Crystal, Space group, Case, Method, Remark, Result, experiment
ordered Ge0.5Si0.5O2, #20, "neutral Si vacancy (V_Si), 24-atom cell, from the pure elements", PBE+D3(BJ), -, formation energy E_f 13.78 eV, -
Mg3CdSeTe3, #25, -, WC, -, calculated band gap E_g 1.60 eV, -
(101) indium monotelluride surface, #140, 8.1 Å film, PBE, doubtful: it includes the strain energy of another functional's geometry, surface energy σ 0.33 J m-2, -
ordered Mg0.75Zn0.25O, #166, "neutral O self-interstitial (O_i), 32-atom cell", HSE06@PBE, -, calculated max. energy gap near E_F 4.793 eV; calculated occupied-unoccupied gap 4.793 eV, -
xenotime YPO4, I41/amd, "N substituting for O, 1 in 24", HSE06@PBE, -, calculated max. energy gap near E_F 4.367 eV; calculated occupied-unoccupied gap 2.401 eV; net spin magnetic moment per cell 1 Bohr magnetons; largest on-site spin moment 0.272 Bohr magnetons, "undoped YPO4 (I41/amd): optical gap 8.55 eV (powder, 7 K, exciton peak in VUV luminescence excitation spectrum)"
Al2In3PAs4, #8, -, PBE0@PBE, -, calculated band gap E_g 1.75 eV, -
scheelite-type LuVO4, I41/a, "neutral V vacancy, 24-atom cell", PBEsol, -, net spin magnetic moment per cell 5 Bohr magnetons; largest on-site spin moment 0.563 Bohr magnetons, -
Pt4ScCa, #216, "Ti-on-Ca substitution (Ti_Ca), 1 in 4", r2SCAN, -, density of states N(E) averaged over approximately E_F ± 0.4 eV 0.620 states/eV per atom, -
ordered InSe0.5S0.5, #186, -, HSE06@PBE, -, calculated direct band gap 1.250 eV, -
(100) scandium niobate surface, #31, 6.8 Å film, PBEsol, -, surface energy σ 1.08 J m-2, -
PdAu2Cu5, P4/mmm, -, PET-MAD-S 1.6 (machine-learned potential), -, ΔE_f -0.07 eV atom⁻¹, -
In6As5Sb, #6, "Si-on-As substitution (Si_As) (site 4 of 5), 1 in 10", PBE, -, calculated occupied-unoccupied gap 0.000 eV, -